DFT results

| Compound | Symmetry | Case | Functional | Remark | Result | experimental value |
|---|---|---|---|---|---|---|
| CaZn2Si2 | P63/mmc | - | HISS | doubtful | density of states within about 0.2 eV of the Fermi energy 0.346 states/eV per atom | - |
| CaAgSCl | R3m | - | DFT-HSE06 | - | theoretical bandgap 2.82 eV | - |
| Ga4P2AsSb | P-42m | - | DFT (LDA) | - | theoretical min. direct gap 0.235 eV | - |
| MgYAu2Zn2 | P-3m1 | - | AM05 | - | average volume per atom 18.4 Å³ per atom | - |
| WZ InP | - | +1.5% uniaxial strain along [1-100] | Vashishta (force field) | - | average volume per atom 26.0 Å³ per atom | unstrained InP (F-43m): volume = 25.03 Å³/atom (diffraction) |
| Ge5Si3 | Cm | +2% biaxial strain in the (010) plane | DFT-HSE06 | - | minimum optical phonon frequency ω_min at the Γ point (imaginary modes negative) 79.03 cm⁻¹ | - |
| CaTiO3 | R-3 | - | MACE-MPA-0 (machine-learned potential) | - | E_f -3.28 eV/atom | CaTiO3 (monoclinic): formation enthalpy = -1662 kJ/mol |
| Ba2Tl2O5 | Ima2 | +1.2% biaxial strain in the (001) plane | DFT-PBEsol | - | average volume per atom 18.1 Å³ per atom | unstrained Ba2Tl2O5 (Pnma): volume = 18.17 Å³/atom (diffraction) |